Computed values

compound, space group, observed, theory, volume per atom [Å³/atom]
In₂GaAlP₄, Pc, -, DFT (r2SCAN), 23
CsH, Cmcm, CsH (Fm-3m): volume 32.40 Å³/atom (diffraction), DFT (r2SCAN), 30
MnH₃AsO₆, P6₃, -, r²SCAN+rVV10, 9
Sr₂HgO₂Cl₂, C2/m, -, DFT (r2SCAN), 22